| compound | symmetry | system | theory | remark | result | observed |
|---|---|---|---|---|---|---|
| tetragonal Ga2MnTi | P4/mmm | - | r2SCAN | - | density of states within about 0.4 eV of the Fermi energy 0.583 states/eV per atom; spin polarization P close to the Fermi level -20.64 %; maximum site-projected spin moment 3.548 Bohr magnetons | - |
| cubic AlScYAg | F-43m | - | HISS | - | theoretical E_gap 0.00 eV | - |
| trigonal Ba3SeTe2 | P-3m1 | - | MS2 | - | V/N 41.2 Å^3/atom | - |
| tetragonal Sn2AuCa3 | P4/mmm | - | WC | - | density of states within about 0.2 eV of the Fermi energy 0.476 states/eV per atom | - |
| MoV2S6 | R-3 | +0.8% uniaxial strain along [11-20] | rVV10 | - | V/N 17.9 Å^3/atom | - |
| tetragonal Cs2PoBr2Cl4 | I4/mmm | - | PBEsol | - | bulk modulus B0 11 GPa | - |
| cubic La3MgO | Pm-3m | - | PET-OMAD-S (machine-learned potential) | - | bulk modulus B0 54 GPa | - |
| Lu2O3 | P-3m1 | at 8 GPa | PBEsol | - | εs 17.2 | Lu2O3 (Ia-3) at ambient pressure: static permittivity = 12.5 (polycrystal, 298 K) |
| tetragonal GaZn2La3 | P4/mmm | - | PBEsol | - | elastic tensor component C33 74.55 GPa; elastic tensor component C44 35.97 GPa; polycrystalline Poisson's ratio ν (Hill average) 0.291; longitudinal sound velocity vl (polycrystalline) 3.607 km/s; S-wave velocity of the polycrystalline material 1.959 km/s; Debye temperature derived from elastic moduli 221.9 K | - |
| tetragonal AgCu | I41/amd | - | PBEsol | - | direction-averaged ρλ 7.487 10⁻¹⁶ Ω m²; ρλ figure of merit for basal-plane transport 7.527 10⁻¹⁶ Ω m²; product of resistivity and electron mean free path along the c direction 7.410 10⁻¹⁶ Ω m²; polycrystalline Poisson's ratio ν (Hill average) 0.410 | - |
| tetragonal Ag2PdZr | I4/mmm | - | LDA | - | density of states within about 0.2 eV of the Fermi energy 0.749 states/eV per atom; mean Fermi velocity ⟨vF⟩ 2.951 10⁵ m/s | - |
| cubic Zn4OTe3 | P-43m | +3% (001) biaxial strain | PET-OMAD-S (machine-learned potential) | without LO-TO splitting | highest phonon wavenumber at q = 0 (without LO–TO splitting) 328 cm⁻¹ | - |
| Ga2Al2PAs3 | Fmm2 | +1.5% biaxial strain in the (001) plane | HSE06 | - | theoretical minimum direct energy gap 1.920 eV | - |
| rhombohedral As2Sb2S3Te3 | R-3m | - | HSE06+D3(BJ) | - | V/N 23.9 Å^3/atom | - |
| monoclinic WZrSe2Te2 | P2/m | - | r²SCAN+rVV10 | - | E_form -0.65 eV per atom | - |
| ottemannite (Sn2S3) | Pnma | uniaxial [010] strain of +0.5% | r2SCAN | - | strain-induced change in total energy 0.145 meV atom⁻¹; uniaxial stress σ (positive in tension) 0.374 GPa | - |
| NbVMo | P3m1 | - | HSE06 | - | bulk modulus B0 214 GPa | NbVMo (alloy, Im-3m): bulk modulus = 223.1 GPa (from elastic constants measured by in-situ neutron diffraction) |
| trigonal Ga5In3N8 | P3m1 | - | r²SCAN+D3(BJ) | - | hole conductivity effective mass (directional harmonic mean) 0.457 mₑ | - |
| Zr3V2NbN6 | P3m1 | - | r2SCAN | - | density 7.137 g/cm3; mean nearest-neighbour (NN) spacing 2.179 Å; lattice parameter a 3.145 Å; c-axis length 15.00 Å; average V-site bond length (6 nearest neighbors) 2.140 Å | - |
| trigonal Al4CuAg2Ir | P3m1 | - | rev-vdW-DF2 | - | density of states within about 0.2 eV of the Fermi energy 0.233 states/eV per atom | - |
| monoclinic Ga3Mg6Si2Ge | C2 | -1.6% (001) biaxial strain | BEEF-vdW | - | theoretical E_gap 0.00 eV | - |
| tetragonal InTi3 | I4/mmm | uniaxial [001] strain of -1% | LDA | - | wavenumber of the lowest-lying optical phonon at the Brillouin zone centre (negative if imaginary) 137.0 cm⁻¹ | - |
| rhombohedral Sn3NO4F3 | R3 | - | PBEsol | - | wavenumber of the lowest-lying optical phonon at the Brillouin zone centre (negative if imaginary) 46.07 cm⁻¹; average high-frequency dielectric constant 3.720; n_avg (long-wavelength limit, mean over directions) 1.929 | - |
| rhombohedral Al2BiLaO6 | R3 | - | MACE-MPA-0 (machine-learned potential) | - | elastic tensor component C44 81.85 GPa; polycrystalline Poisson's ratio ν (Hill average) 0.253; longitudinal sound velocity vl (polycrystalline) 6.156 km/s; S-wave velocity of the polycrystalline material 3.538 km/s; Debye temperature derived from elastic moduli 520.5 K | - |
| half-Heusler BiPtEr | - | using the ErPtSb cell parameters | rVV10+U | - | magnetization M 1.00 Bohr magnetons per atom | - |
| rhombohedral TlSbF6 | R-3m | under +4.5% shear between [1-100] and [11-20] | r2SCAN | - | wavenumber of the lowest-lying optical phonon at the Brillouin zone centre (negative if imaginary) -46.15 cm⁻¹; average high-frequency dielectric constant 2.369; n_avg (long-wavelength limit, mean over directions) 1.539 | - |
| CaNi2Ga | R-3m | - | PET-OMat-S (machine-learned potential) | without LO-TO splitting | highest phonon wavenumber at q = 0 (without LO–TO splitting) 261 cm⁻¹ | - |
| hexagonal InYO3 | P63/mmc | - | MACE-MPA-0 (machine-learned potential) | - | V/N 14.6 Å^3/atom | InYO3 (P63cm): volume = 13.86 Å³/atom (diffraction) |
| rhombohedral NiCdC2O6 | R-3 | -1% (0001) biaxial strain | r2SCAN | - | magnetization M 0.20 Bohr magnetons per atom | - |
| Al4GeO8 | C2/m | +2% uniaxial strain along [100] | r2SCAN | without LO-TO splitting | highest phonon wavenumber at q = 0 (without LO–TO splitting) 910 cm⁻¹ | - |
| rhombohedral Au2PtBa3Sb3 | R32 | - | r²SCAN+rVV10 | - | density of states within about 0.2 eV of the Fermi energy 0.209 states/eV per atom | - |
| monoclinic PtNbGe | P21/m | - | HSE06 | - | E_form -0.56 eV per atom | - |